Calculated properties

With EDIP (force field), we obtain for 3C-SiC (F-43m) (-2% biaxial strain in the (111) plane) a cell volume per atom of 10.1 Å3/atom. In experiments on unstrained SiC (F-43m), the volume is 10.35 Å³/atom (diffraction).